Computed values

Calculations on orthorhombic CuInAl (Amm2) (uniaxial strain ∥ [100]: +1%) with CHGNet 0.3.0 (machine-learned potential) (remark: doubtful: it relaxed to a cell whose proportions differ from the given one's by over 8%) yield an atomic volume of 18 Å³/atom.

Calculations on rhombohedral ScNbCS (R3m) (uniaxial strain ∥ [0001]: -2.4%) with DFT-PBEsol yield an atomic volume of 14 Å³/atom.

Calculations on trigonal CoZn₄O₅ (P3m1) with PBE+U yield an atomic volume of 12 Å³/atom.

Calculations on MnFe2Pt4Co5 (Pmmm) with DFT-PBEsol yield an atomic volume of 12 Å³/atom.

Measurements on CuBr (F-43m) find a volume of 23.09 Å³/atom (diffraction). Calculations on hexagonal CuBr (P6₃/mmc) with PBE+D3(BJ) yield an atomic volume of 21 Å³/atom.

Calculations on Ti2AlGaO6 (R3) (-1.5% biaxial strain in the (0001) plane) with DFT-PBEsol yield an atomic volume of 10 Å³/atom.

Calculations on hexagonal WCoGe (P6̄2m) ((101̄0) biaxial strain, ε = -3%) with PET-OMat-S (machine-learned potential) yield an atomic volume of 13 Å³/atom.

In the lab, unstrained PtTe2 (P-3m1) shows a volume of 24.43 Å³/atom (diffraction). Calculations on moncheite (PtTe₂) ((101̄0) biaxial strain, ε = -1.5%) with DFT-PBEsol yield an atomic volume of 25 Å³/atom.

With DFT-PBEsol, we obtain for rhombohedral Au₂PCl (R3m) an atomic volume of 22 Å³/atom.

With DFT (r2SCAN), we obtain for cubic FePd (Pm3̄m) (remark: not the ground state) an atomic volume of 14 Å³/atom.

With DFT-PBE, we obtain for Zr4Se3S (Pm-3m) an atomic volume of 20 Å³/atom.

In experiments on BaPbO3 (Imma), the volume is 15.44 Å³/atom (diffraction). Calculations on orthorhombic BaPbO₃ (initial structure: Imma) with DFT-PBE yield an atomic volume of 17 Å³/atom.

With DFT-PBE, we obtain for orthorhombic KBiSn₂O₆ (Amm2) (uniaxial strain ∥ [010]: +2%) an atomic volume of 14 Å³/atom.

Calculations on trigonal Si₂CGe (P3m1) ((0001) biaxial strain, ε = -0.5%) with PET-OMat-S (machine-learned potential) yield an atomic volume of 15 Å³/atom.

With DFT-PBE, we obtain for SmFe2BSi (Cmcm) an atomic volume of 14 Å³/atom.

With DFT-PBEsol, we obtain for rhombohedral Ba₃Au₂ (R3̄) ((0001) biaxial strain, ε = -1%) an atomic volume of 36 Å³/atom.